Computed values

[r2SCAN+rVV10] Fe3As2O8 [P-1], -1% biaxial strain in the (001) plane: net spin moment = 0.92 μB/atom
[r2SCAN meta-GGA] indium gallium sulfide (InGaS3) [P61]: computed energy band gap = 2.65 eV; vs measured: band gap = 2.73 eV (imaging spectroscopic ellipsometry)
[AM05] zirconium indium sulfide (Zr3In2S6) [C2/m], -2.25% biaxial strain in the (010) plane: density of states within about 0.4 eV of the Fermi energy = 0.382 states/eV per atom
[r2SCAN meta-GGA] Ca4Ga6O12S [I-43m]: 50th-percentile optical transition energy = 9.291 eV